crystal  symmetry  case  theory  remark  result  experiment
Ga2YB3As6  P3m1  -  LDA  -  average volume per atom 16.7 Å³/atom  -
tetragonal O2 Sn1  P4_2/nmc  -  vdW-DF-cx  doubtful: the cell is unstable against strain in DFT  single-crystal elastic constant C44 6.19 GPa; Voigt-Reuss-Hill Poisson ratio ν_VRH 0.405  O2 Sn1 (rutile, P42/mnm): Poisson's ratio = 0.294 (298 K, Hill average from single-crystal constants, ultrasonic pulse)
orthorhombic Al5 Cu1  Pmmn  -  r2SCAN  -  average volume per atom 15.1 Å³/atom  -
YLuO3  P21/m  -  PBEsol  -  average volume per atom 12.7 Å³/atom  -
tetragonal Ir1 Mn1 Pb2 Y2  P-4m2  -  RPBE  -  heat of formation -0.30 eV/atom  -
Mo3WS8  Imm2  -  PET-OMat-S+D3(BJ) (machine-learned potential)  -  bulk modulus 60 GPa  -
Al6ScInN8  R-3m  -  SevenNet-0+D3(BJ) (machine-learned potential)  -  single-crystal elastic constant C44 140.6 GPa; Voigt-Reuss-Hill Poisson ratio ν_VRH 0.243; isotropic aggregate V_P 9.044 km s⁻¹; transverse wave speed c_T in a polycrystalline solid 5.267 km s⁻¹; elastic-constant Debye temperature T_D 833.4 K  -
monoclinic B1 In2 N5 Sc2  Cm  -  PBEsol  doubtful  direction-averaged hole mass m_h (harmonic mean) 0.708 m_0  -
hexagonal-diamond Ge  -  +1.2% shear, axes [11-20] and [0001]  Tersoff (force field)  without LO-TO splitting  highest-frequency Γ mode without LO–TO splitting 333 cm-1  unstrained Ge (4-layer polytype, P63/mmc): highest zone-centre phonon = 299 cm⁻¹ (powder, Raman)
In2GaAlO6  Cm  -  r2SCAN  -  calculated band gap E_g 2.45 eV  -
orthorhombic Ca2 O6 Pb1 Sn1  Pmm2  -  PBEsol  doubtful  direction-averaged hole mass m_h (harmonic mean) 1.676 m_0  -
CSi11  Cm  -  GFN1-xTB (tight binding)  -  average volume per atom 19.9 Å³/atom  -
tetragonal O9 Sr3 Ti2 Zr1  P4/mmm  (001) in-plane biaxial strain of +3%, no out-of-plane cell relaxation  PBE  -  mean nearest-neighbour (NN) spacing 2.179 angstrom; shortest O nearest-neighbour distance 1.924 angstrom; maximum first-shell bond length around oxygen 2.132 angstrom  -
clausthalite (PbSe)  -  -  PBEsol0  -  calculated direct gap E_g,dir 1.385 eV  smallest direct gap = 0.29 eV (rocksalt, 300 K)
monoclinic Cd3 Ge1 In2 O8  Cm  (001) in-plane biaxial strain of +2.25%, no out-of-plane cell relaxation  PBE  -  avg. in-plane stress (+ = tension) 5.582 GPa  -
rhombohedral ordered Hf0.5Zr0.5Se2  R-3m  biaxially strained by +1.5% in the (0001) plane  PBEsol  -  lattice strain Δd/d_0 of the (0001) planes -0.889 %  -
ordered MoSe1.5S0.5  -  freestanding sheet  HSE06@PBE  -  calculated band gap E_g 1.96 eV  -
rhombohedral ordered In0.75Al0.25As  R3m  biaxially strained by -2.4% in the (0001) plane  PBEsol  doubtful: the gap is so narrow that the bands may be crossed or inverted  calculated band gap E_g 0.02 eV  -
cubic Cr1 Ir3  Pm-3m  -  LDA  -  magnetic moment 0.26 μB per atom  -
FeB-type LaSi  Pnma  -  PBEsol  -  average volume per atom 24.8 Å³/atom  volume = 25.16 Å³/atom (diffraction)
monoclinic S3 Ti1  P2_1/m  -  LDA  doubtful: the gap is so narrow that the bands may be crossed or inverted  calculated band gap E_g 0.14 eV  band gap = 1.07 eV (optical absorption)
tetragonal Ge1 Hf1 O3  I4/m  -  PBE  doubtful: it includes the strain energy of another functional's geometry  heat of formation -2.35 eV/atom  -
orthorhombic Fe2 Mn1 Ni6 Pd3  Pmm2  -  PBEsol  -  heat of formation -0.08 eV/atom  -
cubic Fe1 Ni1  Pm-3m  -  EAM (force field)  doubtful: the cell is unstable against strain in DFT  modulus of rigidity (Hill average) 40.91 GPa; Hill-averaged Young's modulus 111.1 GPa; single-crystal elastic constant C11 139.8 GPa; single-crystal elastic constant C12 125.2 GPa; single-crystal elastic constant C44 103.9 GPa; Voigt-Reuss-Hill Poisson ratio ν_VRH 0.358  -